1. InGa3As2N2 (space group Pm): r2SCAN+D4 cell volume per atom 17 A^3/atom
2. YAg2Zn2 (space group I4/mmm), -1.2% biaxial strain in the (110) plane: PBEsol cell volume per atom 18 A^3/atom
3. Bi3SbSe2Te4 (space group R3m), -0.75% uniaxial strain along [1-100]: PET-OMat-S+D3(BJ) (machine-learned potential) cell volume per atom 31 A^3/atom
4. WPd3 (space group I4/mmm), -1% uniaxial strain along [110]: r²SCAN cell volume per atom 15 A^3/atom
5. NbMo2Ru (space group Ama2): PBEsol cell volume per atom 15 A^3/atom
6. Ag2AlGaS4 (space group I-4): PBEsol cell volume per atom 21 A^3/atom
7. IrCo7 (space group Fm-3m): rMS-RPBEl cell volume per atom 12 A^3/atom
8. WO2 (space group C2/c): r2SCAN+D3(BJ) cell volume per atom 11 A^3/atom [lab value: WO2 (P21/c): volume = 11.09 Å³/atom (diffraction)]